LaFe<sub>4</sub>Sb<sub>12</sub> in Im-3
functional: DFT-PBE
largest spin moment on one atom: 0.330 μB

wurtzite BeSe in P63mc
functional: AM05
mean electron mass: 0.39 electron masses

TaSi<sub>2</sub>C<sub>3</sub> in P3m1, -2.4% equibiaxial strain in (0001)
functional: DFT-PBEsol
volume: 11.1 Å³ per atom

Ni<sub>3</sub>Sn in Fm-3m
functional: DFT-PBEsol
volume: 12.5 Å³ per atom
experiment: volume 13.37 Å³/atom (diffraction)

GaSe in P-6m2
functional: PBE+D3(BJ)
lattice constant a: 3.780 Å
lattice constant c: 15.87 Å
density: 5.028 g/cm³
mean distance to the nearest neighbour: 2.467 Å
experiment: a = 3.749, c = 15.907 Å (epsilon-GaSe, hexagonal layered, powder X-ray diffraction); GaSe (hexagonal, layered): density 5.03 g/cm³

Al<sub>4</sub>Sb<sub>3</sub>As in Amm2
functional: DFT-PBE
volume: 28.5 Å³ per atom

Pb<sub>4</sub>Sn<sub>3</sub>Se<sub>7</sub> in R-3m, R-3m atomic arrangement with 43% mixed pairs
functional: DFT (LDA)
volume: 26.7 Å³ per atom

Cr<sub>2</sub>CN in P4/mmm
functional: SevenNet-l3i5 (machine-learned potential)
remark: not the ground state
shear modulus (Hill average): 59.73 GPa
Young's modulus (Hill average): 167.4 GPa
elastic constant C11: 366.8 GPa
elastic constant C12: 284.7 GPa
elastic constant C13: 196.0 GPa
elastic constant C33: 451.4 GPa